First-principles data

Calculations on V2Rh (space group C2/m, monoclinic) with DFT-PBEsol yield a theoretical band gap of 0.00 eV.
With hybrid DFT (HSE06), we obtain for SrZnIn2Pb (space group I4mm, tetragonal) a theoretical band gap of 0.00 eV.
Calculations on TiGeO4 (space group P21, monoclinic) (2 + 2 superlattice) with DFT (r2SCAN) yield a theoretical band gap of 4.51 eV.
With hybrid DFT (HSE06), we obtain for CuHg2BSe2S2 (space group C2, monoclinic) (1 + 1 superlattice) a theoretical band gap of 0.89 eV.
With PBE0, we obtain for zircon-type hafnium silicate a theoretical band gap of 8.01 eV. In experiments on HfSiO4 (amorphous), the band gap is 6.0 eV.
Calculations on an atomically thin sheet of GaAlSeS (two layers, parallel, Se over Se) with HISS yield a theoretical band gap of 2.49 eV.
Calculations on silver indium sulfide (space group R-3m, rhombohedral) with hybrid DFT (HSE06) (remark: doubtful) yield a theoretical band gap of 1.03 eV. Experimentally, AgInS2 (tetragonal chalcopyrite-type) has a band gap of 1.87 eV.
With BEEF-vdW, we obtain for RhAl4 (space group I4/m) a theoretical band gap of 0.00 eV.
With hybrid DFT (HSE06), we obtain for Zr2GaC (space group R3m, rhombohedral) a theoretical band gap of 0.00 eV.
With DFT (LDA), we obtain for Fe2CoGe (space group F-43m) a theoretical band gap of 0.00 eV.
With hybrid DFT (HSE06), we obtain for TaZrInAl (space group P4mm, tetragonal) a theoretical band gap of 0.00 eV.
With DFT (r2SCAN), we obtain for HfTiIr2 (space group Pmmm, orthorhombic) (3 + 3 superlattice) a theoretical band gap of 0.00 eV.
With hybrid DFT (HSE06), we obtain for ScCoC2 (space group Amm2, orthorhombic) a theoretical band gap of 0.00 eV.
With DSH, we obtain for Mg2SnSiN4 (space group Cm, monoclinic) (1 + 1 superlattice) a theoretical band gap of 3.18 eV.
Calculations on In3Ga3P4As2 (space group C222) (1 + 1 superlattice) with hybrid DFT (HSE06) yield a theoretical band gap of 1.39 eV.
With DFT (LDA), we obtain for Zn2SiGeP4 (space group Pm) (1 + 1 superlattice) a theoretical band gap of 0.00 eV.
With HSEsol, we obtain for calcium selenate (space group I41/a, tetragonal) a theoretical band gap of 5.52 eV.
With rVV10, we obtain for an atomically thin sheet of Mn2SSe2 (two layers, parallel, Se over Se) a theoretical band gap of 0.00 eV.
With DFT (r2SCAN), we obtain for TiPdAu (space group Cmmm, orthorhombic) (1 + 1 superlattice) a theoretical band gap of 0.00 eV.
With PBE0, we obtain for NaTbSe2 (space group R-3m, rhombohedral) a theoretical band gap of 1.64 eV.
With GW (G0W0 from PBEsol), we obtain for yttrium indium oxide (space group P63/mmc, hexagonal) a theoretical band gap of 3.42 eV. When YInO3 (P63cm) is measured, the band gap is 3.8 eV (powder, diffuse reflectance edge).
With DFT (r2SCAN), we obtain for Mn2Al4GaGe (space group P-3m1) (2 + 2 superlattice) a theoretical band gap of 0.00 eV.
With DFT-PBEsol, we obtain for Hg2SeS (space group P-4m2, tetragonal) (2 + 2 superlattice) a theoretical band gap of 0.00 eV.
With hybrid DFT (HSE06), we obtain for PbSn2S2Se (space group Cmc21, orthorhombic) a theoretical band gap of 1.13 eV.